ordered In₀.₂₅Ga₀.₇₅P₀.₅As₀.₅ (Pmm2, no. 25), -0.5% isotropic strain within the (001) plane by PBE0@PBE -> computed bandgap 2.13 eV
Sb₂S₃, 2D form by HSE06@PBE -> computed bandgap 1.93 eV
HfTi₂Se₆ (hafnium titanium selenide), 2D form, ΔL/L_0 = +2.4% along the in-plane direction orthogonal to a shortest lattice vector, other dimensions clamped by HSEsol (remark: doubtful: the step to a band edge, which was taken from another method's bands, may not hold here) -> computed bandgap 0.29 eV
TiNiSi (titanium nickel silicide) (F-43m, no. 216) by GW (G₀W₀@PBE) -> computed bandgap 1.25 eV
intermetallic Au₃La (Fm-3m, no. 225) by DFT (PBE) -> computed bandgap 0.00 eV
ceria (CeO₂), +4.5% strain along the [111] axis, no transverse cell relaxation by PBE+D3 -> computed bandgap 1.76 eV; vs experiment: unstrained CeO2 (fluorite, Fm-3m): band gap 3.25 eV (powder, diffuse reflectance)
Fe2Co2N (P4/mmm), -3.6% biaxial strain in the (001) plane by WC -> computed bandgap 0.00 eV
GeSi₂ (Imma, no. 74), under 3 GPa by PBE0@PBE -> computed bandgap 1.58 eV
ordered W₀.₂₅Mo₀.₇₅O₃ (Pm, no. 6), [010], [100] shear strain component = +2.25% by rev-vdW-DF2 -> computed bandgap 1.34 eV
ordered In₀.₂₅Ga₀.₇₅Se (P3m1, no. 156), ε_[11-20] = -1.5%, uniaxial by PBE+D3 -> computed bandgap 0.63 eV
tetragonal BaTiO3 (P4mm) by PBE0 -> computed bandgap 3.91 eV; vs experiment: band gap 3.2 eV (undoped)
Hf3ZrO8 (P-4m2), at 12 GPa by PBE0 -> computed bandgap 6.76 eV
PtNi₂Si₆ (platinum nickel silicide) (I4/mmm, no. 139), under 4.5 GPa by DFT-LDA -> computed bandgap 0.00 eV
TiTa₂NbSi₈ (titanium tantalum niobium silicide) (Pmm2, no. 25) by DFT (r2SCAN) -> computed bandgap 0.00 eV
ZrS₃ (zirconium sulfide) (P2₁/m, no. 11), -2% isotropic strain within the (001) plane by r2SCAN+D3(BJ) -> computed bandgap 1.15 eV; vs experiment: unstrained ZrS3 (ZrSe3 type, P21/m): optical gap 2.2 eV (optical absorption)
VTaO₄ (vanadium tantalum oxide) (I4₁md, no. 109), +2% isotropic strain within the (001) plane by DFT (PBEsol) -> computed bandgap 0.00 eV
RbFeCl₃ (rubidium iron chloride) (P6₃/mmc, no. 194), +1% isotropic strain within the (0001) plane by HSEsol -> computed bandgap 2.85 eV
ZnLa2TiO6 (R-3) by mBJ -> computed bandgap 3.66 eV; vs experiment: ZnLa2TiO6 (P21/c): band gap 3.9 eV (powder, diffuse reflectance)
ZrRuN2 (P3m1), at 10 GPa by rSCAN -> computed bandgap 0.00 eV
Sr₂TiN₂Br₂ (I4/mmm, no. 139), under 20 GPa by hybrid DFT (HSE06) -> computed bandgap 1.10 eV
SnO (tin oxide), 2D form, +0.8% in-plane uniaxial strain perpendicular to the shortest lattice vector by DFT (PBEsol) -> computed bandgap 2.99 eV
Al₃BAs₄ (R3m, no. 160) by PBE+D3 -> computed bandgap 0.36 eV
NaAgSc₂S₄ (sodium silver scandium sulfide) (C2/m, no. 12), under 1 GPa by DFT-LDA -> computed bandgap 1.01 eV
SnSi3O8 (P2/m) by HSE06@PBE -> computed bandgap 4.99 eV